With PBEsol, we obtain for VMnAl2 (P4/mmm) a DOS near E_F (about ±0.4 eV) of 0.714 states/eV per atom, a spin polarization near E_F of -4.89 % and a maximum local spin moment of 2.366 Bohr magnetons.
With r²SCAN+SOC, we obtain for the La3Pd (110) surface (Cmcm) (11.0 Å film) a DOS near E_F (about ±0.4 eV) of 1.236 states/eV per atom.
Calculations on ordered Sr0.25Ca0.75PdAg (Pmm2) with r2SCAN yield a formation energy of -0.50 eV/atom.
With LDA, we obtain for Sb substituting for Te (next to 3 Ta) in TaW3Se6Te2 (P3m1) (1 in 6) a DOS near E_F (about ±0.4 eV) of 0.241 states/eV per atom.
With DD-r²SCANH, we obtain for a neutral Se vacancy (7-fold site) in Cs2SrSn2Se4 (C2/m) (27-atom cell) a computed largest E_g near the Fermi energy of 1.643 eV and a computed gap between the highest occupied and lowest unoccupied levels of 1.643 eV.
Calculations on the Cu_{Zn} defect in ZnBr2 (zinc dibromide) (P42/nmc) (1 in 8) with HSE06+D3(BJ) yield a computed largest E_g near the Fermi energy of 3.487 eV, a computed gap between the highest occupied and lowest unoccupied levels of 0.000 eV, a total spin moment m_s of the cell of 1 Bohr magnetons and a maximum local spin moment of 0.409 Bohr magnetons.
With PET-OMAD-S (machine-learned potential), we obtain for the V_{Mg}^{×} defect (13-fold site) in Mg4Ag2Cu (R-3m) (28-atom cell, from the pure elements) a formation energy of 1.16 eV.
Calculations on Co2Ni3Al3 (Amm2) with SevenNet-0 (machine-learned potential) (remark: doubtful: it relaxed to a cell whose proportions differ from the given one's by over 8%) yield a V/N of 11.7 Å3/atom.
With LDA, we obtain for the (101) surface of Rh2PdZn3 (P4/mmm) (11.3 Å film) (remark: doubtful: it includes the strain energy of another functional's geometry) a surface energy σ of 2.58 J m⁻².
Calculations on the S_{Ti}^{×} defect in a sheet of TiS3 (titanium trisulphide) (32-atom cell) with HSE12s (remark: doubtful) yield a computed largest E_g near the Fermi energy of 0.436 eV.
With r2SCAN, we obtain for the Nb2Ru3Al (101) surface (P4/mmm) (11.7 Å film) a surface energy σ of 2.83 J m⁻².
Calculations on the Si_{Cu} defect in auricupride (AuCu3) (1 in 24) with PET-OMAD-S (machine-learned potential) yield a substitution energy of -0.02 eV.
With EAM (force field), we obtain for AuCu2Ag (P4/mmm) a V/N of 14.6 Å3/atom.
With HSE12+SOC, we obtain for a (001) surface slab of Y5Ir2 (about 7 Å thick) a DOS near E_F (about ±0.2 eV) of 0.668 states/eV per atom.
Calculations on the V_{Ga}^{×} defect (9-fold site) in Mg4LaGa3 (P4/mmm) (32-atom cell, from the pure elements) with vdW-DF-C09 (remark: doubtful: it includes the strain energy of another functional's geometry) yield a formation energy of 1.85 eV.
With PBEsol+D3(BJ), we obtain for a neutral H interstitial in Rb3AuI2 (I4/mmm) (30-atom cell) a total spin moment m_s of the cell of 1 Bohr magnetons and a maximum local spin moment of 0.499 Bohr magnetons.
Calculations on the ScMnGe (001) surface (P4/nmm) (6.7 Å film) with r2SCAN (remark: doubtful) yield a surface energy σ of 1.01 J m⁻².
With r2SCAN, we obtain for the As_{Si} defect (site 9 of 9) in ordered Ge0.4375Si0.5625 (Cm) (1 in 27) a computed gap between the highest occupied and lowest unoccupied levels of 0.000 eV.
Calculations on ordered Bi2S0.5Te2Se0.5 (Cm) with r²SCANh yield a computed bandgap energy of 1.04 eV.
Calculations on a (11-20) surface slab of Sc4Pt2CuZn (about 9 Å thick ({110} on the underlying cubic axes), with Fe for the outermost Cu) with HSE06 yield a workfunction of 3.61 eV.
With rVV10, we obtain for a 2D form of La2SnI2 (P-3m1) (1 layer) a formation energy of -1.35 eV/atom.
Calculations on the V_{Pd}^{×} defect (site 5 of 5) in MnPd14Ga (P4/mmm) (32-atom cell) with r²SCAN+rVV10 yield a DOS near E_F (about ±0.4 eV) of 1.043 states/eV per atom, a spin polarization near E_F of -7.28 % and a maximum local spin moment of 4.287 Bohr magnetons.
With HSE12, we obtain for BaZnO2 (barium zinc oxide) (Pna21) a computed bandgap energy of 4.27 eV.
Calculations on S substituting for Cl in K4HClBr2 (P2/m) (1 in 4) with rMS-RPBEl yield a total spin moment m_s of the cell of 1 Bohr magnetons.
Calculations on Mg2Si (Fm-3m) with OFR2 yield a V/N of 20.9 Å3/atom. As measured, it has a volume of 21.34 Å³/atom (diffraction).
With r2SCAN, we obtain for a (010) film of Li2PbO3 (about 14 Å thick) an ionization energy of 5.61 eV.
With HISS, we obtain for the Bi3TeSe3 (010) surface (P21/m) (8.1 Å film) (remark: doubtful: this k-mesh is coarse for a metal) an electron affinity χ of 4.24 eV.
With r²SCAN+rVV10, we obtain for the Fr2Ni3S4 (110) surface (Fmmm) (5.1 Å film) (remark: doubtful: it includes the strain energy of another functional's geometry) a surface energy σ of 0.76 J m⁻².
Calculations on the VPd2NiGe2 (001) surface (P-4m2) (13.3 Å film) with PBEsol yield a magnetic moment of 0.35 μB/atom.
With LDA, we obtain for In5P4Sb (I-4m2) a computed gap between the highest occupied and lowest unoccupied levels of 0.000 eV.
Calculations on the (010) surface of Na2CN2 (C2/m) (19.8 Å film) with HSE06 yield an average nearest-neighbor distance of 1.695 angstrom, a separation of the film's two opposite outermost atomic planes of 17.49 angstrom and a shortest nearest-neighbor distance of 1.229 angstrom.
With HSE06, we obtain for the InAl2P2As (100) surface (I-4m2) (8.0 Å film) an electron affinity χ of 3.96 eV.